[MACE-MPA-0 (machine-learned potential)] Al1 N5 Zr4 in R-3m: elastic constant C44 = 125.8 GPa, Poisson's ratio (Hill average) = 0.292, longitudinal speed of sound in a polycrystal = 7.621 km/s, transverse speed of sound in a polycrystal = 4.127 km/s, elastic Debye temperature = 605.4 K
[r²SCAN] C2 Fe1 Sc1 in P4/nmm (remark: doubtful): elastic constant C44 = 64.97 GPa, Poisson's ratio (Hill average) = 0.265, longitudinal speed of sound in a polycrystal = 7.735 km/s, transverse speed of sound in a polycrystal = 4.376 km/s, elastic Debye temperature = 665.2 K
[PET-OMAD-S (machine-learned potential)] Pt2 Sn5 in R-3m: elastic constant C44 = 17.08 GPa, Poisson's ratio (Hill average) = 0.414, longitudinal speed of sound in a polycrystal = 3.193 km/s, transverse speed of sound in a polycrystal = 1.224 km/s, elastic Debye temperature = 144.6 K
[rigid-ion Morse (force field)] tristrontium aluminate in I4/mmm: elastic constant C44 = 51.04 GPa, Poisson's ratio (Hill average) = 0.364, longitudinal speed of sound in a polycrystal = 5.926 km/s, transverse speed of sound in a polycrystal = 2.739 km/s, elastic Debye temperature = 390.1 K
[PET-OMat-S (machine-learned potential)] La1 Pt1 Si1 Sn2 in I4mm: elastic constant C44 = 34.51 GPa, Poisson's ratio (Hill average) = 0.333, longitudinal speed of sound in a polycrystal = 3.867 km/s, transverse speed of sound in a polycrystal = 1.938 km/s, elastic Debye temperature = 226.6 K
[PET-OMAD-S (machine-learned potential)] Au2 Ba1 Si1 in P6_3/mmc: elastic constant C44 = 17.30 GPa, Poisson's ratio (Hill average) = 0.329, longitudinal speed of sound in a polycrystal = 3.052 km/s, transverse speed of sound in a polycrystal = 1.540 km/s, elastic Debye temperature = 177.9 K
[MACE-MPA-0 (machine-learned potential)] Co1 Cu3 Sn4 in P-3m1: elastic constant C44 = 39.64 GPa, Poisson's ratio (Hill average) = 0.332, longitudinal speed of sound in a polycrystal = 3.890 km/s, transverse speed of sound in a polycrystal = 1.949 km/s, elastic Debye temperature = 245.2 K
[PET-OMat-S (machine-learned potential)] Bi2 Sc3 V1 Zr3 in P-62m: elastic constant C44 = 53.56 GPa, Poisson's ratio (Hill average) = 0.273, longitudinal speed of sound in a polycrystal = 4.289 km/s, transverse speed of sound in a polycrystal = 2.395 km/s, elastic Debye temperature = 279.4 K
[PET-OMat-S (machine-learned potential)] Ga6 In1 P6 Sb1 in R3m: elastic constant C44 = 34.83 GPa, Poisson's ratio (Hill average) = 0.252, Vickers hardness (empirical estimate) = 5.848 GPa, longitudinal speed of sound in a polycrystal = 5.173 km/s, transverse speed of sound in a polycrystal = 2.979 km/s, elastic Debye temperature = 347.1 K
[PET-MAD-S 1.6 (machine-learned potential)] Al4 Se8 Sn1 in R3m: elastic constant C44 = 22.20 GPa, Poisson's ratio (Hill average) = 0.306, longitudinal speed of sound in a polycrystal = 4.403 km/s, transverse speed of sound in a polycrystal = 2.326 km/s, elastic Debye temperature = 272.2 K
[SevenNet-0 (machine-learned potential)] B2 Ga1 Lu1 O6 in R-3: elastic constant C44 = 65.44 GPa, Poisson's ratio (Hill average) = 0.296, longitudinal speed of sound in a polycrystal = 6.528 km/s, transverse speed of sound in a polycrystal = 3.512 km/s, elastic Debye temperature = 540.6 K
[PET-OMAD-S (machine-learned potential)] C2 In1 Pb1 Sc4 in P-6m2: elastic constant C44 = 35.01 GPa, Poisson's ratio (Hill average) = 0.251, longitudinal speed of sound in a polycrystal = 4.858 km/s, transverse speed of sound in a polycrystal = 2.803 km/s, elastic Debye temperature = 351.8 K
[GGA-PBEsol] Al3 Fe1 Rh2 in P4/mmm: elastic constant C44 = 129.1 GPa, Poisson's ratio (Hill average) = 0.253, longitudinal speed of sound in a polycrystal = 7.013 km/s, transverse speed of sound in a polycrystal = 4.032 km/s, elastic Debye temperature = 573.8 K
[SevenNet-l3i5 (machine-learned potential)] RuCo7 in P-6m2: elastic constant C44 = 81.43 GPa, Poisson's ratio (Hill average) = 0.299, longitudinal speed of sound in a polycrystal = 5.528 km/s, transverse speed of sound in a polycrystal = 2.960 km/s, elastic Debye temperature = 440.3 K
[GGA-PBEsol] Sn4STe3 in R3m: elastic constant C44 = 38.69 GPa, Poisson's ratio (Hill average) = 0.266, longitudinal speed of sound in a polycrystal = 3.320 km/s, transverse speed of sound in a polycrystal = 1.874 km/s, elastic Debye temperature = 199.6 K
[SevenNet-0 (machine-learned potential)] Ti5Fe4Ni in P4/mmm: elastic constant C44 = 14.75 GPa, Poisson's ratio (Hill average) = 0.434, longitudinal speed of sound in a polycrystal = 5.840 km/s, transverse speed of sound in a polycrystal = 1.995 km/s, elastic Debye temperature = 286.5 K
[GGA-PBEsol] Al2 Ru1 in Fm-3m, at the lattice parameters of PtAl2: elastic constant C44 = 41.10 GPa, Poisson's ratio (Hill average) = 0.339, longitudinal speed of sound in a polycrystal = 5.769 km/s, transverse speed of sound in a polycrystal = 2.849 km/s, elastic Debye temperature = 369.9 K; vs experiment: unstrained Al2 Ru1 (orthorhombic TiSi2 type, Fddd): Debye temperature 520 K (ceramic, from elastic constants, ultrasonic pulse echo)
[PET-OMat-S (machine-learned potential)] Co1 Ru1 Zr4 in I422: elastic constant C44 = 17.18 GPa, Poisson's ratio (Hill average) = 0.427, longitudinal speed of sound in a polycrystal = 4.361 km/s, transverse speed of sound in a polycrystal = 1.555 km/s, elastic Debye temperature = 195.7 K
[MACE-MPA-0 (machine-learned potential)] As2 Na2 Th1 in P-3m1, at the lattice parameters of Na2ThP2: elastic constant C44 = 27.49 GPa, Poisson's ratio (Hill average) = 0.326, longitudinal speed of sound in a polycrystal = 4.124 km/s, transverse speed of sound in a polycrystal = 2.097 km/s, elastic Debye temperature = 239.9 K
[r²SCAN+rVV10] Mo2 S5 Ta2 Te3 in P3m1: elastic constant C44 = 12.84 GPa, largest spin moment on one atom = 0.348 μB, Poisson's ratio (Hill average) = 0.243
[HSE] Ag7Cu in I4/mmm: elastic constant C44 = 47.34 GPa, Poisson's ratio (Hill average) = 0.338, longitudinal speed of sound in a polycrystal = 3.681 km/s, transverse speed of sound in a polycrystal = 1.822 km/s, elastic Debye temperature = 236.5 K
[PET-OMat-S (machine-learned potential)] SbS in P63/mmc: elastic constant C44 = 21.21 GPa, Poisson's ratio (Hill average) = 0.353, longitudinal speed of sound in a polycrystal = 4.128 km/s, transverse speed of sound in a polycrystal = 1.970 km/s, elastic Debye temperature = 232.2 K
[HSE] Hg3 Mg1 S4 in P-43m: elastic constant C44 = 27.29 GPa, Poisson's ratio (Hill average) = 0.359, longitudinal speed of sound in a polycrystal = 3.665 km/s, transverse speed of sound in a polycrystal = 1.718 km/s, elastic Debye temperature = 196.7 K
[SevenNet-l3i5 (machine-learned potential)] Na4 O5 W1 in I4: elastic constant C44 = 33.37 GPa, Poisson's ratio (Hill average) = 0.263, longitudinal speed of sound in a polycrystal = 4.045 km/s, transverse speed of sound in a polycrystal = 2.296 km/s, elastic Debye temperature = 320.1 K